Calculated properties

* V₄InC₂Sb [P6̄m2], Zn incorporated on the In sublattice (Zn_In), 1 of 4 replaced: HISS D(E) averaged from about 0.4 eV below to about 0.4 eV above EF 0.432 states/eV per atom
* Sr₂SbBr [R3̄m]: HSE12 CBM effective mass 0.28 m₀
* Ni₂Cu₂Al₃(112̄0) surface [R3m], slab thickness = 6.7 Å: DFT (PBEsol) surface energy γ 1.54 J/m^2
* CoSe₂(001) surface [Fd3̄m], slab thickness = 7.2 Å: DFT (PBEsol) D(E) averaged from about 0.2 eV below to about 0.2 eV above EF 0.910 states/eV per atom
* Ir2Si [Pnma], (001) surface, 3.8 Å film: HSE06 hybrid DFT (remark: doubtful) electron affinity 4.66 eV
* BaAg₅Zn₂ [Immm]: BLYP calculated E_gap 0.00 eV
* Ca3GaO [Pm-3m], Pb substituting for Ga, 1 in 7: DFT (PBEsol) ΔE_sub -0.98 eV
* Ti₆Fe₂Co₃Ir [I4mm]: DFT (PBEsol) calculated E_gap 0.00 eV
* CdZn3S4 [Cm], (010) surface, 3.9 Å film: GAM calculated E_gap 3.05 eV [expt.: Cd0.25Zn0.75S (alloy, P63mc): band gap 3.2 eV (film, optical absorption)]
* SrCaPtAl [R3m]: r2SCAN+SOC D(E) averaged from about 0.4 eV below to about 0.4 eV above EF 0.721 states/eV per atom
* Nb₂MoGa₂(100) surface [P4/mbm], slab thickness = 13.5 Å: MVS WF 4.33 eV
* Ti₄N₃ [I4/mmm]: GFN1-xTB (tight binding) G_VRH 71.16 GPa, aggregate Young's modulus Y (VRH) 192.1 GPa, stiffness matrix element C11 294.1 GPa, stiffness matrix element C12 174.6 GPa, stiffness matrix element C13 182.3 GPa, stiffness matrix element C33 251.7 GPa